* manganese selenide (MnSe) [P6₃/mmc], biaxial ε∥ = +2.4%, (112̄0) plane: MACE-MPA-0 (machine-learned potential) (remark: not the ground state) volume per atom 21 A^3/atom [expt.: unstrained MnSe (P63mc): volume 24.70 Å³/atom (diffraction)]
* Co3Au3O8 [R32]: DFT (PBE) (remark: doubtful) volume per atom 12 A^3/atom
* AgCuAl4 [I422]: MACE-MPA-0 (machine-learned potential) volume per atom 16 A^3/atom
* MoAlB MAB phase [Cmcm], at 15 GPa: r2SCAN meta-GGA volume per atom 11 A^3/atom [expt.: MoAlB (Cmcm) at ambient pressure: volume 11.61 Å³/atom (diffraction)]
* magnesium zirconium oxide (MgZrO₃) [Cmcm]: MACE-MPA-0 (machine-learned potential) volume per atom 12 A^3/atom
* cubic BaTiO₃, biaxial ε∥ = -2.4%, (001) plane: DFT (PBEsol) volume per atom 12 A^3/atom [expt.: unstrained BaTiO3 (Pm-3m): volume 13.14 Å³/atom (298 K, diffraction)]
* IrMoO5 [Amm2]: MACE-MPA-0 (machine-learned potential) volume per atom 14 A^3/atom
* ilmenite-type ZnGeO₃: DFT (PBE) volume per atom 10 A^3/atom
* B2 W₀.₅Mo₀.₅, biaxial ε∥ = +1.5%, (001) plane: r2SCAN meta-GGA volume per atom 16 A^3/atom
* iron nickel boride (FeNiB₂) [P2₁/m], -0.8% axial strain in the [001] direction: PET-OMat-S (machine-learned potential) volume per atom 8 A^3/atom
* MoWO5 [Amm2]: DFT (PBEsol) volume per atom 13 A^3/atom
* Sb₂STe₂ [Cm], at a pressure of 3 GPa: rev-vdW-DF2 volume per atom 28 A^3/atom
* ordered Hf₀.₂₅Ti₀.₇₅N [P4/mmm], biaxial ε∥ = +0.5%, (001) plane: GFN1-xTB (tight binding) volume per atom 9 A^3/atom
* TiMn₂ Laves phase, biaxial ε∥ = -1.2%, (0001) plane: r2SCAN meta-GGA volume per atom 15 A^3/atom [expt.: unstrained TiMn2 (P63/mmc): volume 13.38 Å³/atom (diffraction)]
* ordered Hf₀.₅Ti₀.₅Ge [Amm2]: DFT (PBEsol) volume per atom 17 A^3/atom
* Cd₂Sb₂Te₅ [P3̄m1], +2.25% axial strain in the [112̄0] direction: DFT-LDA volume per atom 29 A^3/atom
* ordered Al₀.₅Sc₀.₂₅In₀.₂₅N [I4̄m2]: r2SCAN meta-GGA volume per atom 10 A^3/atom
* WO3 [Pm-3m]: DFT (PBEsol) volume per atom 14 A^3/atom [expt.: WO3 (P21/c): volume 13.24 Å³/atom (diffraction)]
* CoPd3 [P4/mmm], at 16 GPa: SevenNet-l3i5 (machine-learned potential) volume per atom 13 A^3/atom
* Cu₂CdSiTe₄ [I4̄2m]: DFT (PBE) volume per atom 29 A^3/atom
* Zn4SSe2Te [I-4], +1.5% uniaxial strain along [100]: DFT (PBE) volume per atom 24 A^3/atom
* Mn-Fe-Ir-Ni compound MnFe₂Ir₄Ni₅ [Pmmm]: DFT (PBEsol) volume per atom 12 A^3/atom
* AlB₅N₆ [P6̄2m], biaxial ε∥ = +4.5%, (0001) plane: PBE+D3(BJ) volume per atom 10 A^3/atom
* barium titanium tin oxide (Ba₂TiSnO₆) [P4/mmm], -1.2% axial strain in the [001] direction: SevenNet-0 (machine-learned potential) volume per atom 14 A^3/atom
* Co-Au compound Co₃Au [Pm3̄m]: DFT (PBEsol) volume per atom 12 A^3/atom
* Nb-Mo compound NbMo₂ [Fmmm]: MACE-MPA-0 (machine-learned potential) volume per atom 16 A^3/atom
* β-Si₃N₄ [P6₃/m]: PET-OMat-S (machine-learned potential) volume per atom 11 A^3/atom [expt.: volume 10.42 Å³/atom (diffraction)]
* Co2NiSi6 [I4/mmm], +2% uniaxial strain along [100]: GFN1-xTB (tight binding) volume per atom 14 A^3/atom
* barium ruthenium niobium oxide (Ba₂RuNbO₆) [P4/mmm]: vdW-DF2 volume per atom 15 A^3/atom
* Mn-Sn compound Mn₃Sn [I4/mmm], biaxial ε∥ = +3.6%, (001) plane: DFT (PBEsol) volume per atom 14 A^3/atom [expt.: unstrained Mn3Sn (P63/mmc): volume 15.77 Å³/atom (diffraction)]
* hcp Nb [P63/mmc]: RPBE volume per atom 19 A^3/atom [expt.: Nb (Im-3m): volume 18.56 Å³/atom (diffraction)]
* ordered Mg₀.₅Zn₀.₅O [R3̄m], biaxial ε∥ = +1%, (0001) plane: RPBE volume per atom 10 A^3/atom